DFT (PBE) gives IrNbNi4 (space group F-43m) a V/N of 12.3 Å³ per atom. DFT (r2SCAN) predicts that PaSi (space group Cmcm) has a V/N of 21.3 Å³ per atom. DFT (r2SCAN) gives MoRuSi (space group Pnma) a V/N of 13.9 Å³ per atom. DFT (r2SCAN) gives AlB2-type TaB2 (space group P6/mmm) a V/N of 9.1 Å³ per atom. When it is measured, the volume is 8.81 Å³/atom (diffraction). r²SCAN+rVV10 predicts that cotunnite (Cl2Pb) has a V/N of 26.1 Å³ per atom. When it is measured, the volume is 25.91 Å³/atom (diffraction). DFT (r2SCAN) gives C4Sn2Ti5 (space group R-3m) a V/N of 13.2 Å³ per atom. DFT (PBE) gives Pt2Sr (space group P6/mmm) a V/N of 24.2 Å³ per atom. DFT (r2SCAN) gives Ba2O5Sc2 (space group Ima2) a V/N of 16.3 Å³ per atom. r²SCAN+rVV10 predicts that Ba2Mo3O10Sr2 (space group I4/mmm) has a V/N of 13.6 Å³ per atom. r²SCAN+rVV10 gives HfI6K2 (space group R-3) a V/N of 40.9 Å³ per atom. r²SCAN+rVV10 gives Sc2CCl2 (space group R3m) a V/N of 18.2 Å³ per atom. DFT (r2SCAN) predicts that F4LuNa (space group P4/mmm) has a V/N of 12.6 Å³ per atom.